First-principles data

Calculations on GaAg2TlSe4 [I-4, no. 82] with HSE06 yield a calculated E_gap of 0.65 eV.
In experiments on Sr2MgWO6 (I4/m), the optical gap is 3.6 eV (at room temperature, from the onset of optical absorption). With HSE06, we obtain for strontium magnesium tungstate [I4/m, no. 87] a calculated E_gap of 4.48 eV.
Calculations on ZrZn2O4 [P4322, no. 95] with HSE06 yield a calculated E_gap of 4.66 eV.
Calculations on MoTiN2 [P-6m2, no. 187] (NM calculation) with r²SCANh yield a calculated E_gap of 0.00 eV.